DFT results

Ba2CaS3 in P-3m1, Sb substituting for S (next to 3 Ba and 3 Ca), 1 in 12 | BLYP | theoretical max. energy gap near EF: 1.119 eV | theoretical gap between the highest occupied and lowest unoccupied levels: 0.000 eV
BaLaAuTe3 in P21/m, V(Ba)[0] center, simulation box of 24 atoms | DFT-HSE06 | theoretical max. energy gap near EF: 0.832 eV | theoretical gap between the highest occupied and lowest unoccupied levels: 0.000 eV
Na2AgSbBr6 in R3, neutral Ag-on-Na antisite (site 2 of 2), 40-atom cell | DFT-PBEsol | theoretical max. energy gap near EF: 1.714 eV | theoretical gap between the highest occupied and lowest unoccupied levels: 1.714 eV
Al2S2Se in I41md, Se(S)[0] center, simulation box of 40 atoms | B3PW91 | theoretical max. energy gap near EF: 4.258 eV | theoretical gap between the highest occupied and lowest unoccupied levels: 4.258 eV
InRhF6 in R-3, Ru(Rh) center, 1 out of 4 | DFT-HSE06 | theoretical max. energy gap near EF: 2.793 eV | theoretical gap between the highest occupied and lowest unoccupied levels: 2.793 eV | total magnetization of the cell: 1 μ_B | highest spin magnetic moment among all atomic sites: 0.898 μ_B
Tl3CO3F in P63/m, Si(C) center, 1 out of 4 | r2SCANh | theoretical max. energy gap near EF: 3.457 eV | theoretical gap between the highest occupied and lowest unoccupied levels: 3.457 eV
Li2B2S5 in Cmcm, C(B) center, 1 out of 8 | r2SCANh | theoretical max. energy gap near EF: 1.736 eV | theoretical gap between the highest occupied and lowest unoccupied levels: 1.736 eV | total magnetization of the cell: 1 μ_B | highest spin magnetic moment among all atomic sites: 0.376 μ_B
ordered Sc0.375Ga0.125Al0.5N in Cm, Sc(i)[0] center, simulation box of 32 atoms | r2SCAN+rVV10 | theoretical max. energy gap near EF: 1.163 eV | theoretical gap between the highest occupied and lowest unoccupied levels: 0.000 eV
Tl2Pb2Se3 in P-1 | DFT-HSE06 | theoretical max. energy gap near EF: 0.575 eV | theoretical gap between the highest occupied and lowest unoccupied levels: 0.575 eV
Cs2LaLuS4 in P-3m1, H(i)[0] center, simulation box of 32 atoms | RS-DDH | theoretical max. energy gap near EF: 1.528 eV | theoretical gap between the highest occupied and lowest unoccupied levels: 1.146 eV | total magnetization of the cell: 1 μ_B | highest spin magnetic moment among all atomic sites: 0.154 μ_B
CaB2S4 in Cc, V(B)[0] center (3-fold site), simulation box of 42 atoms | DFT-r2SCAN | theoretical max. energy gap near EF: 1.476 eV | theoretical gap between the highest occupied and lowest unoccupied levels: 0.649 eV
tetragonal GeS2 in I-42d, Xe(i)[0] center, simulation box of 30 atoms | vdW-DF-cx | theoretical max. energy gap near EF: 1.998 eV | theoretical gap between the highest occupied and lowest unoccupied levels: 1.998 eV [measured: undoped GeS2 (amorphous): optical gap = 3.07 eV]
ordered Mg0.25Zn0.75Se0.75Te0.25 in P3m1 | HSEsol | theoretical max. energy gap near EF: 1.499 eV | theoretical gap between the highest occupied and lowest unoccupied levels: 1.499 eV
GeCu2O4 in C2/c, Ti(Ge) center, 1 out of 4 | DFT-PBEsol (remark: doubtful) | theoretical max. energy gap near EF: 0.534 eV
Sn5S6Se4 in P-3m1, neutral Se vacancy (site 2 of 2), 45-atom cell | HISS | theoretical max. energy gap near EF: 1.013 eV | theoretical gap between the highest occupied and lowest unoccupied levels: 1.013 eV [measured: undoped SnS1.2Se0.8 (alloy, P-3m1): optical gap = 1.71 eV (300 K, piezoreflectance)]
Sr2CoTaO6 in Fm-3m, Rb substituting for Sr, 1 in 8 | DFT-HSE06 (remark: doubtful: the cells may be in different spin or electronic states, so their differences needn't come from the stated change) | theoretical max. energy gap near EF: 0.972 eV | theoretical gap between the highest occupied and lowest unoccupied levels: 0.000 eV | total magnetization of the cell: 7 μ_B | highest spin magnetic moment among all atomic sites: 2.027 μ_B
KScSeTe in R3m | DD-RSH-CAM | theoretical max. energy gap near EF: 1.952 eV | theoretical gap between the highest occupied and lowest unoccupied levels: 1.952 eV
hexagonal La2O3 in P-3m1 | DFT-HSE06 | theoretical max. energy gap near EF: 5.285 eV | theoretical gap between the highest occupied and lowest unoccupied levels: 5.285 eV [measured: band gap = 6.0 eV]
In2AlBAs4 in Amm2 | DFT-HSE06 | theoretical max. energy gap near EF: 0.250 eV | theoretical gap between the highest occupied and lowest unoccupied levels: 0.250 eV
orthorhombic AgCNS, Ti(Ag) center, 1 out of 8 | DFT-HSE06 (remark: doubtful) | theoretical max. energy gap near EF: 1.546 eV [measured: AgCNS (C2/c): band gap = 3.4 eV (powder, nanostructure, diffuse reflectance)]
PtSe2, free-standing 2D crystal | DFT-HSE06 | theoretical max. energy gap near EF: 1.943 eV | theoretical gap between the highest occupied and lowest unoccupied levels: 1.943 eV
La3AgSiSe7 in P63, S substituting for Se (site 1 of 3), 1 in 28 | DFT-HSE06 | theoretical max. energy gap near EF: 2.507 eV | theoretical gap between the highest occupied and lowest unoccupied levels: 2.507 eV
CuGaSiO4 in I212121, neutral O vacancy (next to 1 Ga and 1 Si), 28-atom cell | RS-DDH | theoretical max. energy gap near EF: 3.252 eV | theoretical gap between the highest occupied and lowest unoccupied levels: 3.252 eV
ordered Ga0.75Al0.25As in R3m | DFT-HSE06 | theoretical max. energy gap near EF: 1.544 eV | theoretical gap between the highest occupied and lowest unoccupied levels: 1.544 eV [measured: Ga0.75Al0.25As (alloy, F-43m): band gap = 1.81 eV (film, 300 K, direct, reflectivity)]
SrCu2B2O6 in I4/mcm, Ba substituting for Sr, 1 in 4 | DFT-HSE06 (remark: not the ground state) | theoretical max. energy gap near EF: 3.339 eV | theoretical gap between the highest occupied and lowest unoccupied levels: 3.339 eV | total magnetization of the cell: 8 μ_B | highest spin magnetic moment among all atomic sites: 0.733 μ_B
Zr2TiS6, V(S)[0] center (next to 1 Ti and 2 Zr) in a sheet, simulation box of 27 atoms | DFT-HSE06 | theoretical max. energy gap near EF: 1.220 eV | total magnetization of the cell: 2 μ_B | highest spin magnetic moment among all atomic sites: 0.424 μ_B
Tl3BS3 in P21/m, Co(B) center, 1 out of 4 | rVV10 | theoretical max. energy gap near EF: 0.271 eV | theoretical gap between the highest occupied and lowest unoccupied levels: 0.271 eV
ordered Ga0.625Al0.375P0.375As0.625 in P3m1, Si(Ga) center (site 1 of 5), 1 out of 15 | DFT-HSE06 (remark: doubtful) | theoretical max. energy gap near EF: 1.159 eV | total magnetization of the cell: 0.500 μ_B | highest spin magnetic moment among all atomic sites: 0.041 μ_B
CuBC4N4 in P-43m, Al substituting for Cu, 1 in 4 | HSEsol (remark: doubtful: the run may have ended in a false, metastable or unconverged electronic or spin state) | theoretical max. energy gap near EF: 3.476 eV | theoretical gap between the highest occupied and lowest unoccupied levels: 0.000 eV
NaLa2TaO6 in R3 | TASK | theoretical max. energy gap near EF: 5.385 eV | theoretical gap between the highest occupied and lowest unoccupied levels: 5.385 eV
AlBAs2 in R3m | DFT-HSE06 | theoretical max. energy gap near EF: 1.493 eV | theoretical gap between the highest occupied and lowest unoccupied levels: 1.493 eV
In2Al3PSb4 in Imm2, Ge substituting for Sb (site 2 of 4), 1 in 20 | r2SCAN+D3(BJ) | theoretical max. energy gap near EF: 0.643 eV | theoretical gap between the highest occupied and lowest unoccupied levels: 0.000 eV